DFT results

When C3 Ge3 Si4 (R3m) (at p = 6 GPa) is calculated with r2SCAN, the electronic density of states near the Fermi level (within about 0.2 eV) is 0.143 states/eV per atom.
When tetragonal AgInS$_{2}$ is calculated with OFR2, the calculated smallest valence-to-conduction band gap at the same k-point is 0.479 eV. Experiment gives it a band gap of 1.87 eV (chalcopyrite, direct).
When Cr3 Ge2 V3 (Pmm2) ([010]–[001] shear strain: +4.5%) is calculated with LAK, the electronic density of states near the Fermi level (within about 0.2 eV) is 0.453 states/eV per atom.
We ran r2SCAN on CoSn2 (I4/mcm) (-1.5% uniaxial strain along [001]) and found that its strain averaged over the two transverse directions is 0.338 %.
We ran r²SCAN+D3(BJ) on Ga1 S1 (R-3m) (uniaxial [11-20] strain of -1.2%) and found that its electron effective mass is 0.51 m0.
We ran r2SCAN on Bi2 Ga1 I1 S4 (C2/m) and found that its volume is 27.0 Å3/atom.
We ran PBEsol+DMFT on Co3 Rh5 (P4/mmm) and found that its maximum long-time d-shell magnetic moment in the paramagnetic phase is 0.824 Bohr magnetons, its largest equal-time local magnetic moment of any d shell is 1.700 Bohr magnetons and its quasiparticle mass enhancement is 1.831.
We ran r2SCAN on NbAu2 (P6/mmm) (-4.5% biaxial strain in the (11-20) plane, other dimensions held) and found that its calculated band gap is 0.00 eV.
When scheelite SrWO$_{4}$ ([001]–[100] shear strain: +3%) is calculated with r2SCAN, the electron effective mass is 3.02 m0.
When Ba4 Bi4 Ge1 Sn1 (Cm) is calculated with HSE06, the calculated band gap is 0.00 eV.
We ran PBEsol+D3(BJ) on F6 Sr1 Zn2 (C2/m) (remark: doubtful: it includes the strain energy of another functional's geometry) and found that its formation energy per atom is -2.83 eV per atom.
When S1 Se7 Ti1 Zr3 (P3m1) (biaxially strained by +3.6% in the (0001) plane, cell otherwise fixed) is calculated with HSE06+D3, the nearest-neighbor distance averaged over all atoms is 2.659 Å, the minimum first-shell distance around Ti is 2.614 Å and the distance from Ti to its farthest first-shell neighbor is 2.615 Å.
When NbMoWSSe5 (Cm) is calculated with rev-vdW-DF2, the electronic density of states near the Fermi level (within about 0.2 eV) is 0.397 states/eV per atom.
When GaBiTe2 (P-1) is calculated with r2SCAN, the electronic density of states near the Fermi level (within about 0.4 eV) is 0.318 states/eV per atom.
When Heusler MnCo$_{2}$Ge is calculated with r²SCAN-L, the electronic density of states near the Fermi level (within about 0.2 eV) is 0.328 states/eV per atom, the avg. Fermi velocity v$_{F}$ is 5.049 10⁵ m/s, the spin polarisation near the Fermi level is 94.25 % and the largest atomic spin magnetic moment is 3.135 Bohr magnetons. When MnCo2Ge (Fm-3m) is measured, the ordered moment is 3.25 μB (for Mn, XMCD).
When Si1 Te1 (Cmc2$_{1}$) (uniaxial [001] strain of -0.75%) is calculated with LDA (remark: doubtful: the gap is so narrow that the bands may be inverted), the directional harmonic mean hole mass ⟨1/m$_{h}$*⟩⁻¹ is 0.430 m0.